O5 Sn1 W1 (I4mm, No. 107), at p = 5 GPa / HSE06@PBE / calculated smallest direct gap: 4.362 eV
ordered Ga<sub>0.75</sub>Al<sub>0.25</sub>N (Pm, No. 6) / HSE06@PBE / calculated smallest direct gap: 3.469 eV [measured: Ga0.75Al0.25N (alloy, P63mc): band gap = 3.95 eV (film, 106 nm, 300 K, spectroscopic ellipsometry)]
Li2 Nb1 O6 Ta1 (R-3, No. 148) / DFT (PBEsol) / calculated smallest direct gap: 2.964 eV
MgAl2S4 (Pnma), +2.25% biaxial strain in the (010) plane, other dimensions held / HSE06@PBE / calculated smallest direct gap: 3.974 eV [measured: unstrained MgAl2S4 (Pnma): band gap = 4.14 eV (single crystal, 300 K, optical energy gap)]
CaSn3O4, sheet / HSE06@PBE / calculated smallest direct gap: 2.682 eV
fluorite-type MgF<sub>2</sub>, uniaxial strain ε = -1% along [110] / PBE0@PBE / calculated smallest direct gap: 9.781 eV [measured: unstrained MgF2 (P42/mnm): optical gap = 11.8 eV (single crystal, approximate one-photon absorption edge)]
ordered SnS<sub>1.75</sub>Se<sub>0.25</sub> (Pm, No. 6), uniaxial strain ε = +1.5% along [100] / HSE06@PBE / calculated smallest direct gap: 1.613 eV
Al2 S3 (R-3c, No. 167) / DFT (PBE) / calculated smallest direct gap: 2.757 eV [measured: Al2 S3 (α, P61): band gap = 4.1 eV (300 K)]
SrPbHf2O6 (Pmm2), -3% biaxial strain in the (001) plane / DFT (PBE) / calculated smallest direct gap: 3.698 eV
Ge1 N2 O1 Ti1 (Cc, No. 9) / DFT (r2SCAN) / calculated smallest direct gap: 3.063 eV
BaCa2PAs (P4mm), +1.6% biaxial strain in the (100) plane / GW (G₀W₀@PBE) / calculated smallest direct gap: 2.476 eV
cubic SrTiO<sub>3</sub>, uniaxial strain ε = +0.5% along [001] / PW91 / calculated smallest direct gap: 2.175 eV [measured: unstrained SrTiO3 (cubic perovskite, Pm-3m): smallest direct gap = 3.75 eV]
Pt1 S3 Se1 Sn1, freestanding sheet / HSE03 / calculated smallest direct gap: 2.246 eV
C1 Ge3 Si3 Sn1 (Cm, No. 8) / DFT (LDA) / calculated smallest direct gap: 0.245 eV
Ba1 Ca1 O6 Ti2 (P4mm, No. 99), same cell size and shape as BaSrTi<sub>2</sub>O<sub>6</sub> / HSE03 / calculated smallest direct gap: 3.247 eV
3C-SiC (F-43m, No. 216) / DFT (PBE) / calculated smallest direct gap: 4.575 eV [measured: smallest direct gap = 6.0 eV (3C, 298 K)]
ordered Cd<sub>0.5</sub>Zn<sub>0.5</sub>S (Pmn2<sub>1</sub>, No. 31) / GLLB-SC / calculated smallest direct gap: 2.670 eV
Ge1 P8 Si3 Zn4 (P-4, No. 81) / DFT (PBE) / calculated smallest direct gap: 1.387 eV
Sn2SSe3 (P2/m), +3.6% biaxial strain in the (001) plane / HSE06@PBE / calculated smallest direct gap: 0.727 eV
NbP (I41md), +2.25% biaxial strain in the (001) plane, other dimensions held / PBE0 (remark: doubtful: the step to a band edge, which was taken from another method's bands, may not hold here) / calculated smallest direct gap: 0.663 eV
ordered HfS<sub>0.4</sub>Se<sub>1.6</sub> (P-3m1, No. 164) / HSE06@PBE / calculated smallest direct gap: 2.140 eV
ordered SnS<sub>0.4</sub>Se<sub>0.6</sub> (R-3m, No. 166) / PW91 (remark: doubtful: the gap is so narrow that the bands may be crossed or inverted) / calculated smallest direct gap: 0.017 eV
Ge1 Pb1 S1 Se1 (Pm, No. 6), (001) in-plane biaxial strain of -1.2% / rev-vdW-DF2 / calculated smallest direct gap: 0.643 eV
SrCdO2 (R-3m) / DFT (r2SCAN) / calculated smallest direct gap: 3.012 eV